Computed values

We ran LDA on tetragonal hafnium dioxide and found that its volume is 10.6 Å³/atom. In the lab, HfO2 (P21/c) shows a volume of 11.53 Å³/atom (diffraction). When monoclinic SnSi4C5 (Cm) (-0.5% uniaxial strain along [010]) is calculated with PBEsol, the volume is 11.2 Å³/atom.